Computed values

Formula	Space group	System	experiment	Method	Remark	Result
sodium beryllium oxide Na6BeO4	P6_3mc	-	-	DFT (r2SCAN)	-	volume per atom 11.6 A^3/atom
TlSbO4	Cmmm	-	-	r²SCAN+rVV10	-	mass density 8.26 g/cm3; atomisation energy per atom 4.01 eV atom⁻¹
Ce2SeF4	R-3m	-	-	DFT (r2SCAN)	-	volume per atom 16.4 A^3/atom
NbVBr2Cl4	C2	-	-	r²SCAN+U+rVV10	-	calculated smallest direct gap 0.52 eV
LiFeS2	P1	-	-	DFT (r2SCAN)	-	mass density 2.67 g/cm3; energy above the lowest-energy combination of other phases 17 meV per atom; atomisation energy per atom 3.94 eV atom⁻¹
Fe(OH)Cl	I-4	-	-	DFT (r2SCAN)	-	maximum atomic magnetic moment μ_max 3.39 μB; saturation magnetization 0.00 T; min(E_non-FM) − EFM -3 meV per magnetic atom
manganese chromium oxide Mn3Cr2O8	C2/m	-	-	DFT (r2SCAN)	-	maximum atomic magnetic moment μ_max 3.62 μB; saturation magnetization 0.04 T; absolute value of the spin polarization at EF 24 %; min(E_non-FM) − EFM -36 meV per magnetic atom
strontium zirconium nitride SrZrN2	P4/nmm	-	-	DFT-PBE	-	volume per atom 17.2 A^3/atom
cesium thallium vanadium oxide CsTl2VO4	P2_1/m	-	-	r²SCAN+rVV10	-	energy above the lowest-energy combination of other phases 1 meV per atom
uranium chromium carbide UCr4C4	I4/m	-	-	DFT (r2SCAN)	-	mass density 8.39 g/cm3; energy above the lowest-energy combination of other phases -40 meV per atom; atomisation energy per atom 5.68 eV atom⁻¹; DOS at EF 0.37 per eV per atom
bismuth gallium oxide BiGaO3	R-3	-	-	DFT (r2SCAN)	-	magnetization M 0.00 μB/atom
MgMn4O5	I-4m2	-	-	DFT-PBE	-	mass density 4.27 g/cm3; energy above the lowest-energy combination of other phases 39 meV per atom; atomisation energy per atom 4.90 eV atom⁻¹
BaTeO2	C2/m	-	-	HSEsol	-	formation energy per atom -1.93 eV atom⁻¹
In2SbPo2	P-3m1	-	-	r²SCAN+rVV10	-	formation energy per atom -0.20 eV atom⁻¹
V2O3F4	C2/c	-	-	r²SCAN+U	-	volume per atom 12.6 A^3/atom
SmAu6In	Fm-3m	-	-	DFT (r2SCAN)	4f levels left out	calculated band gap 0.00 eV
sodium barium indium antimonide NaBaInSb2	I-4m2	-	-	DFT (r2SCAN)	-	volume per atom 32.3 A^3/atom
CeRuTl intermetallic	P4/nmm	-	-	DFT (r2SCAN)	-	volume per atom 23.5 A^3/atom
gadolinium platinum germanide GdPtGe	P-6m2	-	-	DFT (r2SCAN)	the magnetic order is undecided	magnetization M 2.41 μB/atom
manganese bismuth nitride Mn4Bi2N	I4_1/amd	-	-	DFT (r2SCAN)	-	volume per atom 21.3 A^3/atom
potassium beryllium hydride KBeH3	Pnma	temperature: 300	KBeH3 (P21/c): volume = 16.82 Å³/atom (diffraction)	PET-OMAD, anharmonic (SCPH), at 300 K (on a structure that the potential relaxed and DFT didn't)	-	V(300 K) from SCPH with an ML potential 13.66 A^3/atom
lithium magnesium phosphide LiMgP	P6_3mc	-	-	LAK	-	calculated smallest direct gap 3.26 eV
silver yttrium sulfide AgYS2	I4_1md	-	-	DFT (r2SCAN)	-	magnetization M 0.00 μB/atom
RbAg4Br5	I-4	-	-	r²SCAN+rVV10	-	mass density 5.01 g/cm3; energy above the lowest-energy combination of other phases 76 meV per atom; atomisation energy per atom 2.76 eV atom⁻¹
K3As7	R3m	-	-	r²SCAN+rVV10	-	formation energy per atom -0.34 eV atom⁻¹
manganese copper arsenide Mn3Cu4As3	Cmcm	-	-	the learned potential PET-OMATPES (at r²SCAN+rVV10's structures)	-	formation energy predicted by a machine-learning potential -0.234 eV atom⁻¹; ΔE vs. the mixture or the other trial (MLIP) 95 meV per atom; MLIP pressure at the DFT cell 1.9 GPa
K4Cr3O6Cl7	P-1	-	-	DFT (r2SCAN)	-	maximum atomic magnetic moment μ_max 2.34 μB; saturation magnetization 0.05 T; min(E_non-FM) − EFM 0.0 meV per magnetic atom
monoclinic sodium manganese dioxide	-	-	volume = 10.70 Å³/atom (diffraction)	r²SCAN+U	-	volume per atom 10.8 A^3/atom
HfSe2S	P2_1/m	gap: HSE06, wavelength: 589, thickness: 500	-	r²SCAN+rVV10 with independent particles and HSE06's gap, at long wavelengths	-	index of refraction n(λ → ∞) at the independent-particle level 3.08; long-wavelength birefringence in the independent-particle approximation 0.915
barium diselenide	C2/c	-	-	derived from G0W0 from HSE06	-	ΔEg (G₀W₀ − HSE06) 0.81 eV
terbium manganese gallium germanide TbMn6GaGe5	P-6m2	-	-	DFT (r2SCAN)	-	formation energy per atom -0.27 eV atom⁻¹
rhodium ruthenium technetium oxide RhRuTcO6	P4_2nm	-	-	DFT (r2SCAN)	-	calculated band gap 0.00 eV